Task: estimate the PBEsol result for MgHfN2 (I41/amd) (remark: doubtful: two programs disagree under PBEsol).
Answer: calculated E_gap 0.7 eV

Task: estimate the TM result for WTi3C2As2 (P3m1).
Answer: calculated E_gap 0.0 eV

Q: What does HSEsol give for Al2CuTi (I-4m2)?
A: The calculated E_gap is 0.0 eV.

Q: What does HISS+SOC give for IrB4 (R-3m) (in the unit cell of NiB4)?
A: The calculated E_gap is 0.0 eV.

Task: estimate the HSE06 result for Al2AuZr (P4/mmm).
Answer: calculated E_gap 0.0 eV

Q: What does HSE06 give for LiAgGa2Se4 (I-4)?
A: The calculated E_gap is 2.3 eV.
As measured, Li0.5Ag0.5GaSe2 (alloy, I-42d) has a band gap of 2.2 eV.

Q: What does LDA give for C54 Al2Ru (at 4 GPa) (remark: doubtful: the gap is so narrow that the bands may be crossed or inverted)?
A: The calculated E_gap is 0.1 eV.
Measurements on Al2Ru (Fddd) at ambient pressure find a band gap of 0.3 eV (polycrystal, 95% dense, Arrhenius fit of resistivity above 500 K).

Q: What does HSE06 give for RhV4 (C2/m)?
A: The calculated E_gap is 0.0 eV.

Task: estimate the TM result for AgAcOS (P4/nmm).
Answer: calculated E_gap 1.3 eV

Task: estimate the HSE06 result for Na2Li2SeTe (P4mm).
Answer: calculated E_gap 2.1 eV

Task: estimate the HSE12 result for Cd3Zn3SeTe5 (P3m1).
Answer: calculated E_gap 1.4 eV

Q: What does r2SCAN give for Ni3In2Se2 (R-3m) (-2.25% biaxial strain in the (11-20) plane, other dimensions held)?
A: The calculated E_gap is 0.0 eV.

Q: What does B3PW91 give for Zr3P2O3 (Cmcm)?
A: The calculated E_gap is 1.4 eV.

Q: What does PBEsol give for Hg2Mg2Ca (I4/mmm) (in the unit cell of CaMg2Au2)?
A: The calculated E_gap is 0.0 eV.

Q: What does HSE06 give for SnZn4GeO8 (C2/m)?
A: The calculated E_gap is 2.3 eV.

Q: What does WC give for CuNiRhHf (Pmmm) ((001)-plane biaxial strain: +1.6%)?
A: The calculated E_gap is 0.0 eV.